Task: estimate the DFT-LDA result for titanium monoselenide [P6$_3$/mmc].
Answer: net magnetic moment 0.0 μB/atom

Task: estimate the r²SCAN result for Sc2Rh6B [Fm-3m].
Answer: shear modulus 101 GPa and Young's modulus 261 GPa

Task: estimate the HSE06+D3 result for wurtzite GaN [P63mc].
Answer: net magnetic moment 0.0 μB/atom

Q: What does HSE give for KLiMgSe2 [I-4m2]?
A: The theoretical band gap is 3.4 eV.

Task: estimate the r²SCAN result for MgCdZn$_2$S$_4$ [I-42m].
Answer: theoretical least direct gap 2.61 eV

Q: What does r2SCAN+U give for CdMn15O4F24 [Cm]?
A: The net magnetic moment is 0.0 μB/atom.

Q: What does r²SCAN give for MgCu$_{24}$Al$_7$ [Imm2]?
A: The bulk modulus is 146 GPa.

Experiment gives Ba8Co7O21 (Fdd2) a volume of 13.84 Å³/atom (diffraction).
Q: What does r2SCAN+U give for Ba8Co7O21 [Cc]?
A: The volume is 14 Å³/atom.

Task: estimate the r2SCAN+rVV10 result for Ca$_6$HfO$_8$ [Fm-3m].
Answer: shear modulus 76 GPa and Young's modulus 186 GPa

Q: What does r²SCAN give for calcium pyrovanadate [P-1]?
A: The depth of the self-trapped hole's level is 2.23 eV, the hole self-trapping energy is 0.71 eV and the depth of the level of a hole self-trapped on O is 2.23 eV.

Q: What does r²SCAN give for orthorhombic MoRuP?
A: The volume is 13 Å³/atom.

Task: estimate the r2SCAN, with faces that a learned potential relaxed and DFT didn't result for CuGeO3 [P21/c].
Answer: formation energy of a 5 nm particle, from slabs that a learned potential relaxed and DFT didn't -1.239 eV per atom